DFT results

Within MACE-MPA-0 (machine-learned potential), HfMo2CN2 [P-3m1] is found to have an energy of formation of -0.74 eV per atom. GaIn2N3 [P3m1] was studied in CHGNet 0.3.0+D3(BJ) (machine-learned potential), where its volume equals 14.2 Å³ per atom. Within MACE-MPA-0 (machine-learned potential), NaLaZr2O6 [P4/mmm] is found to have an elastic constant C44 of 46.94 GPa, a Poisson's ratio (Hill average) of 0.317, a longitudinal speed of sound in a polycrystal of 7.130 km/s, a transverse speed of sound in a polycrystal of 3.689 km/s and an elastic Debye temperature of 505.8 K. Within PBE, rock-salt chromium monotelluride is found to have a density of states within about 0.2 eV of the Fermi level of 0.431 states/eV per atom, a mean Fermi velocity of 6.819 10⁵ m/s, a spin polarisation near the Fermi level of 90.53 %, a shear modulus (Hill average) of 29.60 GPa, a Young's modulus (Hill average) of 76.26 GPa and an elastic constant C11 of 130.1 GPa. RuAu4 [R-3m] ((0001) in-plane biaxial strain of +1.5%, no out-of-plane cell relaxation) was studied in PBE, where its density of states within about 0.2 eV of the Fermi level equals 0.643 states/eV per atom, its spin polarisation near the Fermi level equals -6.96 %, its largest spin moment on one atom equals 1.082 μB and its mean in-plane stress, positive in tension equals 4.837 GPa. Within PET-OMAD-S+D3(BJ) (machine-learned potential), ordered HgSe0.25Te0.5S0.25 [Pm] (Pm-type order, 62% pairs of dissimilar atoms) is found to have an energy relative to the Pm order with 46% unlike pairs of 4.121 meV/atom. Within vdW-DF-cx, TiGa3O6 [R3] is found to have a density of states within about 0.2 eV of the Fermi level of 0.379 states/eV per atom, a spin polarisation near the Fermi level of 92.05 % and a largest spin moment on one atom of 0.720 μB. Nb4IrCu3 [P4/mmm] was studied in r2SCAN (remark: doubtful: it includes the strain energy of another functional's geometry), where its energy of formation equals -0.10 eV per atom. ordered BaZr0.5Ti0.5O3 [P4/mmm] was studied in GLLB-SC, where its theoretical smallest direct gap equals 4.582 eV. Within PBEsol, TaGe [F-43m] is found to have a density of states within about 0.2 eV of the Fermi level of 0.813 states/eV per atom, a mean Fermi velocity of 3.888 10⁵ m/s, an elastic constant C11 of 103.9 GPa, an elastic constant C12 of 93.56 GPa and an elastic constant C44 of -15.52 GPa. Within MACE-MPA-0 (machine-learned potential), MgAl2HfO6 [P4/mmm] is found to have a bulk modulus of 199 GPa. Within PW91, a freestanding sheet of FeI2 (iron(II) iodide) (biaxial in-plane strain ε = +1.2%) is found to have a density of states within about 0.2 eV of the Fermi level of 1.129 states/eV per atom, a spin polarisation near the Fermi level of -99.94 %, a largest spin moment on one atom of 3.311 μB, an energy relative to the unstrained cell of 1.493 meV/atom and a mean in-plane stress, positive in tension of 0.489 N/m. Within PBEsol, NiPtS2 [P-3m1] (on the lattice of PdPtS2) is found to have a density of states within about 0.2 eV of the Fermi level of 0.618 states/eV per atom and a mean Fermi velocity of 3.185 10⁵ m/s. Within optB88-vdW, elpasolite Cs2LiLaCl6 [Fm-3m] is found to have a theoretical smallest direct gap of 4.673 eV. Within MACE-MPA-0 (machine-learned potential), Ti2Nb5 [C2/m] is found to have a volume of 18.0 Å³ per atom. rock-salt cadmium oxide (fixed CaO cell) was studied in PBEsol (remark: doubtful), where its density of states within about 0.2 eV of the Fermi level equals 0.053 states/eV per atom. MnI2 (manganese(II) iodide) [C2/m] (+2.4% strain applied along the [010] axis) was studied in mBJ (remark: doubtful), where its hole mass (harmonic mean over directions) equals 0.871 m_e. Experimentally, H2O (ice, P63/mmc) has a formation enthalpy of -292.72 kJ/mol (298 K). H2O [C2221] was studied in r2SCAN+D3(BJ), where its energy of formation equals -1.03 eV per atom. SnWO5 [I4mm] was studied in PW91, where its volume equals 19.4 Å³ per atom. Sn2InTaO6 [P4/mmm] was studied in PBE, where its density equals 7.429 g/cm³, its mean distance to the nearest neighbour equals 2.166 Å, its lattice constant a equals 4.108 Å, its lattice constant c equals 8.334 Å and its mean distance from the In site to its 6 nearest neighbours equals 2.103 Å. Within TPSS, ordered Ge0.5Si0.5O2 [P2_1] (fixed SnSiO4 cell) is found to have a theoretical smallest direct gap of 4.058 eV. A freestanding sheet of ordered GeS0.5Se0.5 (in-plane uniaxial ε = +1%, ⊥ shortest lattice translation) was studied in PBEsol, where its lowest optical phonon at the zone centre (negative if imaginary) equals 77.80 cm⁻¹. Within LDA, molybdite (molybdenum trioxide) (under +5.4% shear between [010] and [100]) is found to have a hole mass (harmonic mean over directions) of 1.596 m_e, an energy relative to the unstrained cell of 4.821 meV/atom and a shear stress of 2.416 GPa. As measured, SiC (P63mc) has a volume of 10.36 Å³/atom (6-layer polytype, diffraction). Within SevenNet-l3i5 (machine-learned potential), 6H-SiC [P63mc] is found to have a volume of 10.5 Å³ per atom.